{"formula": "SrCaHg6", "sg": "P-6m2", "xc": "PBEsol, Reuss's bound at 300 K", "Reuss bulk modulus at 300 K by PBEsol [GPa]": 38.1}
{"formula": "ZrZnGa", "sg": "P4/nmm", "xc": "DFT-r2SCAN", "formation energy [eV per atom]": -0.5}
{"formula": "rhombohedral Ba3N2H4", "sg": "R-3m", "xc": "DFT-HSE06", "calculated least direct gap [eV]": 2.66}
{"formula": "trigonal Ag3KS2", "sg": "P-3m1", "xc": "DFT-r2SCAN", "electronic permittivity": 4.81, "lowest optical vibration [cm⁻¹]": 47, "highest vibration at Γ, with the longitudinal shift [cm⁻¹]": 364, "frequency of K in step with its own copies [cm⁻¹]": 70}
{"formula": "orthorhombic SnBrF", "sg": "Pna2_1", "xc": "r2SCAN+rVV10", "magnetic moment [μB per atom]": 0.0}
{"formula": "NaSbTe2", "sg": "R-3m", "case": "temperature: 300, doping: 21", "xc": "a constant relaxation time in r2SCAN with spin-orbit coupling", "Seebeck coefficient with 10²¹ electrons per cm³ at 300 K from the bands alone [μV/K]": -22, "Seebeck coefficient with 10²¹ holes per cm³ at 300 K from the bands alone [μV/K]": 103}
{"formula": "Ti3Mo2Si3C", "sg": "P63/mcm", "xc": "DFT-r2SCAN", "spin polarisation of the current, negative for the minority spin [%]": 0.0}
{"formula": "orthorhombic AgC4N3", "sg": "Cmcm", "xc": "DFT-r2SCAN", "formation energy [eV per atom]": 0.5}
{"formula": "rhombohedral LaCaH5", "sg": "R3m", "xc": "DFT-r2SCAN", "highest vibration at Γ, without the longitudinal shift [cm⁻¹]": 1153, "frequency of the strongest infrared line [cm⁻¹]": 575, "share of the strongest infrared line in the strength of all [%]": 52, "strength of the strongest infrared line [km/mol per formula unit]": 10065, "strength per volume of all the infrared lines [km/mol per Å³]": 226.48}
{"formula": "rhombohedral LuOCl", "sg": "R-3m", "xc": "r2SCAN, of the electrons alone, at long wavelengths", "birefringence": 0.120, "refractive index": 1.851}
{"formula": "tetragonal CdCuTlSe2", "sg": "I-4m2", "xc": "DFT-r2SCAN", "volume [Å³ per atom]": 24}
{"formula": "monoclinic V2Ca2O7", "sg": "C2/m", "xc": "DFT-r2SCAN", "remark": "without LO-TO splitting", "highest zone-center phonon [cm⁻¹]": 934}
{"formula": "orthorhombic BiI3", "sg": "Pnma", "experiment": "BiI3 (hexagonal, R-3): density 5.778 g/cm³ (288 K)", "xc": "r2SCAN+D4", "density [g/cm³]": 5.53, "energy above competing phases [meV/atom]": 33}
{"formula": "tetragonal CrW4SiB2", "sg": "I4/mcm", "xc": "DFT-r2SCAN", "share of sunlight that a flat surface absorbs [%]": 37, "plasmonic quality −ε1/ε2 at 633 nm": 0.31, "reflectance at 633 nm [%]": 60, "transmittance of daylight through a film 10 nm thick [%]": 27, "contrast of the reflectance between polarisations at 633 nm [points]": 2, "ratio of the second-greatest to the greatest of the three principal plasma energies": 0.96}
{"formula": "monoclinic WSbAsO6", "sg": "Pc", "xc": "DFT-HSE06", "calculated band gap [eV]": 2.8}
{"formula": "tetragonal BaN2", "sg": "P4_2/mnm", "experiment": "BaN2 (C2/c): volume 18.39 Å³/atom (295 K, diffraction)", "xc": "r2SCAN+D3", "volume [Å³ per atom]": 20}